DFT results

| formula | space group | case | method | result | measured |
|---|---|---|---|---|---|
| PdCu4 | No. 84 | (001)-plane biaxial strain: -2.4% | PBEsol | atomic volume 11.9 Å^3/atom | unstrained PdCu4 (P42/m): volume 12.44 Å³/atom (diffraction) |
| Pd8Ag | No. 139 | - | SevenNet-l3i5 (machine-learned potential) | polycrystalline shear modulus in the Voigt-Reuss-Hill approximation 46.91 GPa; modulus of elasticity (Hill average) 128.1 GPa; elastic constant C11 241.6 GPa; elastic constant C12 92.40 GPa; elastic constant C13 141.6 GPa; elastic constant C33 190.2 GPa | - |